With PBE+D3(BJ), we obtain for a diamond cubic Sn(111) slab (15.1 Å thick hydrogen-passivated film) a work function of 4.5 eV.

Calculations on B substituting for N in rock-salt ZrN [Fm-3m] (6.25% B) with PBEsol yield a near-Fermi-level density of states (DOS, window half-width ≈ 0.4 eV) of 0.316 states/eV per atom.

With PET-OMAD-S (machine-learned potential), we obtain for ZrTiSi2 [Pmn21] an enthalpy of formation of -0.9 eV/atom.

Calculations on a two-dimensional crystal of GeSSe (biaxial strain ε∥ = -1%) with HSE06 (remark: doubtful) yield an electron affinity (EA) of 5.6 eV.

With PBEsol, we obtain for a Pt-for-Ir substitution in C15 ScIr2 (Pt doping level: 25%) a near-Fermi-level density of states (DOS, window half-width ≈ 0.4 eV) of 0.852 states/eV per atom.

With PBEsol, we obtain for a LaYO3(11-20) slab [P3m1] (7.6-Å-thick slab) an E_surf of 1.1 J m-2.

With optB88-vdW, we obtain for a sheet of IrAsI [P3m1] (1 layer) (remark: doubtful) a work function of 4.5 eV.

With LDA, we obtain for a Hg-for-In substitution in Mo6InAs [Pm-3] (sublattice concentration 1/4) (remark: doubtful: it includes the strain energy of another functional's geometry) a substitution energy E_sub of 0.4 eV.

With HSE06@PBE, we obtain for ZnCd2WN4 [Pc] a theoretical band gap of 2.5 eV.

Calculations on ordered Zn0.5Cd0.5S0.5Se0.5 [Pm] with PBEsol yield a theoretical band gap of 0.7 eV. Measurements on Zn0.5Cd0.5S0.5Se0.5 (wurtzite, P63mc) find a band gap of 2.43 eV (film, 300 K, optical transmission).

Calculations on Bi substituting for Ge in CdCuGe [Ima2] (1 in 8) with PBE (remark: doubtful: it includes the strain energy of another functional's geometry) yield a substitution energy E_sub of 0.2 eV.

Calculations on the (11-20) surface of Cd2STe [R3m] (6.7 Å film) with PBE0@PBE yield a theoretical band gap of 2.9 eV.